DFT results

optB88-vdW predicts that Al3 B5 P8 (Pmm2, No. 25) has an electron effective mass of 0.30 m0.
MACE-MPA-0 (machine-learned potential) gives SrSnNb2O6 (P4/mmm) (remark: without LO-TO splitting) a highest optical phonon frequency at Γ of 593 cm⁻¹.
PBE predicts that Mn3 S2 Se1 (I-4m2, No. 119) (ferromagnetic order) has a net spin moment of 2.48 μ_B/atom.
PBEsol gives Cl1 F2 Na3 (C2/c, No. 15) a calculated energy gap of 4.91 eV.
PBE predicts that N1 Ni4 (P-43m, No. 215) (under biaxial strain of +2% in the (001) plane) has an average DOS within approximately ±0.2 eV of the Fermi level of 0.919 states/eV per atom, an elastic strain energy of 0.344 meV/atom and a mean in-plane stress (negative in compression) of 0.219 GPa.
PBE predicts that Co3 Ge2 Si1 Ti3 (P-6, No. 174) (under biaxial strain of +2% in the (0001) plane) has a mean atomic volume of 13.8 Å3/atom.
optB86b-vdW predicts that Ge1 In3 S7 Sb1 (P3m1, No. 156) has a calculated lowest direct band-gap energy E_dir of 0.812 eV.
LDA predicts that Al1 B1 Co3 (Pm-3m, No. 221) (remark: doubtful) has an average DOS within approximately ±0.2 eV of the Fermi level of 0.899 states/eV per atom.
rigid-ion Morse (force field) predicts that Mg3 O4 Zn1 (Pmmm, No. 47) (-3% uniaxial strain parallel to [100]) has an elastic strain energy of 7.481 meV/atom and an axial stress under uniaxial loading (tensile positive) of -8.666 GPa.
LDA predicts that CuAlCl4 (Cmmm) has a calculated energy gap of 1.48 eV. Experimentally, CuAlCl4 (P-42c) has an optical gap of 4.39 eV (powder, diffuse reflectance).
PET-OMat-S (machine-learned potential) gives Ge1 Si9 (R3m, No. 160) a min. optical phonon freq. at Γ (imag. as negative) of 71.27 cm⁻¹.
PBEsol gives Mg1 O2 Zn1 (P3m1, No. 156) a formation energy per atom of -2.06 eV atom⁻¹.
PBE gives Al2 N5 Sc3 (R-3m, No. 166) an electron effective mass of 0.32 m0.
GFN1-xTB (tight binding) gives Hf1 N8 Si5 (I-4, No. 82) (+1.6% uniaxial strain parallel to [001]) an elastic strain energy of 1.225 meV/atom and an axial stress under uniaxial loading (tensile positive) of 2.249 GPa.
PBE predicts that Al2 Ga1 Lu1 O6 (R3, No. 146) (under biaxial strain of +2.4% in the (10-10) plane) (remark: doubtful) has an orientationally averaged effective hole mass (harmonic average) of 2.696 m0 and an elastic strain energy of 10.46 meV/atom.
PBEsol predicts that Ge1 Mg2 N4 Si1 (Pc, No. 7) (-0.8% uniaxial strain parallel to [100]) has an electron effective mass of 0.30 m0.
HSE06@PBE predicts that ilmenite-type LiNbO3 (R-3, No. 148) has a calculated lowest direct band-gap energy E_dir of 5.903 eV. In experiments on LiNbO3 (R3c), the smallest direct gap is 3.8 eV (single crystal, optical absorption).
vdW-DF-cx predicts that Au3 In1 Sb1 (P2/m, No. 10) (-1.5% uniaxial strain parallel to [001]) has an average DOS within approximately ±0.2 eV of the Fermi level of 0.353 states/eV per atom.
PBE predicts that SnNiPF (P4/mmm) (at 8 GPa) has a mean atomic volume of 15.6 Å3/atom.
LDA predicts that Mo (Im-3m) has a mean atomic volume of 15.0 Å3/atom. Experiment gives it a volume of 15.59 Å³/atom (diffraction).
PBE predicts that Cu2Ag5In3 (Pm) (+3% biaxial strain in the (001) plane) has a longest Ag bond length in the first coordination shell of 3.368 Å and a strain component in the direction normal to (001) of -3.037 %.
PBE predicts that hexagonal LiI (under biaxial strain of -2.25% in the (0001) plane) has a calculated energy gap of 4.49 eV. Experimentally, LiI (P63mc) has an optical gap of 6.12 eV (film, exciton spectrum).
PET-OMAD-S (machine-learned potential) gives LiNiAl2 (Fm-3m) a mean atomic volume of 12.4 Å3/atom.
r2SCAN gives half-Heusler ScNiSb (F-43m, No. 216) a mean atomic volume of 18.7 Å3/atom.